First-principles data

compound; space group; method; bulk elastic modulus [GPa]; expt.
TaP; No. 109; PET-OMat-S (machine-learned potential); 207; bulk modulus = 225 GPa (synchrotron XRD in a diamond anvil cell)